First-principles data

W3Ge5As (C2) by DFT (PBEsol) => Debye temperature from elastic wave velocities 356.9 K
TaAu (P4/nmm), -2.4% uniaxial strain along [100] by HSE06 hybrid DFT (remark: without LO-TO splitting) => highest-frequency Γ mode without LO–TO splitting 186 cm⁻¹
CsSr2Nb3O10 (P4/mmm) by r2SCAN+D3(BJ)-ATM => atomic volume 14.9 A^3/atom; vs observed: volume 14.71 Å³/atom (diffraction)
Pd2CuSn2 (P-3m1), on the lattice of Pd2AgSn2 by r2SCAN meta-GGA => avg. NN distance rNN 2.712 Å, average distance from the Cu site to its 6 nearest neighbors 2.781 Å
SrCd3Ga (I4mm) by r2SCAN meta-GGA => E_form -0.33 eV atom⁻¹
Cu10InSn (C2/m), -1.6% biaxial strain in the (010) plane by HSE12s => theoretical band gap Eg 0.00 eV
aluminum monoxycarbide (P-4m2) by MACE-MPA-0 (machine-learned potential) => E_form -1.34 eV atom⁻¹
Mo6ZnSi (Pm-3) by DFT (PBEsol) => density of electronic states g(E) within roughly 0.2 eV on either side of the Fermi level 0.430 states/eV per atom, GH 133.2 GPa, VRH Young's modulus 340.7 GPa, c11 480.2 GPa, c12 144.5 GPa, c44 114.1 GPa
Mg4SnS5 (Immm) by HSE06 hybrid DFT => E_form -1.28 eV atom⁻¹
Li5AgCu4 (Cmmm), -2.25% uniaxial strain parallel to [100] by r2SCAN meta-GGA => density of electronic states g(E) within roughly 0.2 eV on either side of the Fermi level 0.292 states/eV per atom, uniaxial stress (+ tensile, − compressive) -1.632 GPa
CaMg2Al2 (I4/mmm) by r2SCAN meta-GGA => atomic volume 24.1 A^3/atom
ScLiO2 (P63/mmc) by optB88-vdW => hole effective mass (harmonic mean over directions) 1.148 m₀
Pt2IrGe (Fmmm) by HSE06 hybrid DFT => E_form -0.32 eV atom⁻¹
γ′-TiCo3, (001) plane strained biaxially by +1.5%, remaining dimensions unchanged by DFT (PBEsol) => density of electronic states g(E) within roughly 0.2 eV on either side of the Fermi level 1.209 states/eV per atom, avg. Fermi velocity vF 2.331 10⁵ m/s, spin polarisation of the electronic states near the Fermi level -62.87 %, maximum local spin moment 1.095 Bohr magnetons, strain energy per atom 5.941 meV per atom, average in-plane stress (σxx + σyy)/2 (tensile > 0) 6.052 GPa
LiHfRhSi (F-43m) by DFT-LDA (remark: doubtful) => electron effective mass 0.90 m₀
SnSi7 (R3), (0001) in-plane biaxial strain of +4.5% by DFT-LDA => atomic volume 20.2 A^3/atom
barium sulphide (P63/mmc) by evGW0@PBEsol => theoretical band gap Eg 3.30 eV; vs observed: BaS (Fm-3m): band gap 4.0 eV
Sn2GeSi (Pmm2) by r2SCAN meta-GGA => longest Si–neighbour distance in the first coordination sphere 2.607 Å
Li2LaLuTe4 (P2/m) by HISS => theoretical lowest direct bandgap 1.918 eV
Sr2AuP (R-3m) by r2SCAN+D3(BJ) (remark: doubtful: it includes the strain energy of another functional's geometry) => structural energy difference relative to the Fm-3m form 28.54 meV per atom
Cs2KCoH6 (Fm-3m) by DFT-LDA (remark: without LO-TO splitting) => highest-frequency Γ mode without LO–TO splitting 1799 cm⁻¹
Rb2InBi (Cmcm) by DFT (PBEsol) (remark: without LO-TO splitting) => highest-frequency Γ mode without LO–TO splitting 118 cm⁻¹
wurtzite gallium(III) phosphide by HSE06 hybrid DFT => theoretical band gap Eg 2.19 eV; vs observed: GaP (wurtzite, P63mc): band gap 2.13 eV (nanostructure, 4 K)
PbTiTeO6 (P312) by HSE06 hybrid DFT => theoretical lowest direct bandgap 2.744 eV